First-principles data

Crystal, Symmetry, Case, Theory, Remark, Result, experiment
AlGaIn3P2As3, Cm, -, PBEsol, -, V/N 24.8 A^3/atom, -
Fe2SeTe, P4mm, "(001) biaxial strain, ε = -1.2%", rev-vdW-DF2, -, perpendicular strain ε⊥ along the (001) normal 1.182 %, -
Ag2TaNbO6, C2/c, -, PBEsol, doubtful: it includes the strain energy of another functional's geometry, formation energy from the elements -1.95 eV per atom, -
RuHfSr2O6, P4/mbm, "(001) biaxial strain, ε = -2%", r2SCAN, -, a 5.481 Å; lattice constant c 8.251 Å; mass density 7.379 g/cc; average nearest-neighbor distance ⟨dNN⟩ 2.106 Å; minimum distance from Ru to its nearest neighbors 1.941 Å; longest Ru bond length in the first coordination shell 2.041 Å, -
TiZrSi2, Pmn2_1, "biaxially strained by +2% in the (010) plane, cell otherwise fixed", PET-OMat-S (machine-learned potential), -, strain energy 13.24 meV atom⁻¹; avg. in-plane stress (+ = tension) 6.241 GPa, -
W3NbSSe7, P3m1, uniaxial [1-100] strain of +1%, GFN1-xTB (tight binding), -, average DOS within approximately ±0.4 eV of the Fermi level 0.292 states/eV per atom; strain energy 0.831 meV atom⁻¹; uniaxial normal stress (compression negative) 1.454 GPa, -
tungsten disulfide (WS2), -, "free-standing 2D crystal, +1.5% in-plane uniaxial strain perpendicular to the shortest lattice vector", PBEsol, -, WF 5.58 eV, -
antimony telluride (Sb2Te3), R-3m, -, CHGNet 0.3.0+D3(BJ) (machine-learned potential), without LO-TO splitting, highest optical phonon frequency at Γ 124 cm-1, "highest zone-centre phonon = 165 cm⁻¹ (rhombohedral, Raman spectroscopy)"
Mo2NbN3, P-6m2, "(10-10) biaxial strain, ε = -0.5%", PBEsol, -, average DOS within approximately ±0.4 eV of the Fermi level 0.421 states/eV per atom; strain energy 1.162 meV atom⁻¹; avg. in-plane stress (+ = tension) -3.543 GPa, -
MgCdSe2, R-3m, -, PBEsol, -, K0 68 GPa, -
In2Ga3P4As, Imm2, -0.8% biaxial strain in the (010) plane, revPBE, -, hole effective mass (harmonic mean over directions) 0.162 m₀, -
copper(II) selenide (CuSe), P4_2/mmc, -, PET-OMAD-S (machine-learned potential), -, lowest optical phonon frequency at Γ (imaginary shown as negative) 99.86 cm-1, -
2H-gallium phosphide, -, -, GFN1-xTB (tight binding), -, lowest optical phonon frequency at Γ (imaginary shown as negative) 71.98 cm-1, -
BaSrHfZrO6, P42/mmc, -, PW91, doubtful: it includes the strain energy of another functional's geometry, formation energy from the elements -3.35 eV per atom, -
Al2GaSc2N5, R-3m, -, PBEsol, -, Debye characteristic temperature from elastic data 890.3 K, -
B2 MnNi, -, "[111] axis strained by -4.5%, remaining dimensions unchanged", LDA, -, magnetic moment per atom 2.13 μB per atom, -
GeIn2S2Te2, Imm2, -, PBEsol, -, V/N 25.1 A^3/atom, -
Zn3Rb2GeAs4, C222, "(001) biaxial strain, ε = -1%", PET-MAD-S 1.6 (machine-learned potential), -, strain energy 0.892 meV atom⁻¹; avg. in-plane stress (+ = tension) -0.584 GPa, -
γ-Si3N4, Fd-3m, -, PBE0, -, calculated Eg^dir 5.535 eV, "band gap = 4.8 eV (cubic spinel, powder, soft X-ray absorption and emission spectroscopy)"
Ag2I3, R-3c, -, GFN1-xTB (tight binding), -, average DOS within approximately ±0.2 eV of the Fermi level 1.035 states/eV per atom; elastic constant C11 60.50 GPa; elastic constant C12 51.19 GPa; elastic constant C13 44.39 GPa; elastic constant C33 57.52 GPa; elastic constant C44 -11.85 GPa, -
GaIn3Te3Se, Immm, uniaxial [100] strain of +1.6%, PBEsol, -, average DOS within approximately ±0.2 eV of the Fermi level 0.404 states/eV per atom; uniaxial normal stress (compression negative) 1.414 GPa, -
WNbGe2Si2, Cm, "(001) biaxial strain, ε = +1%", PBEsol, -, average DOS within approximately ±0.2 eV of the Fermi level 0.267 states/eV per atom; strain energy 3.285 meV atom⁻¹; avg. in-plane stress (+ = tension) 3.762 GPa, -
NbTa3N4, C2, shear strain of +2.25% between the [010] and [100] directions, PBE0@PBE, -, calculated band-gap energy 1.55 eV, -
bismuth oxyselenide (Bi2O2Se), I4/mmm, "[001] axis strained by -2.4%, remaining dimensions unchanged", PET-OMat-S+D3(BJ) (machine-learned potential), without LO-TO splitting, highest optical phonon frequency at Γ 440 cm-1, -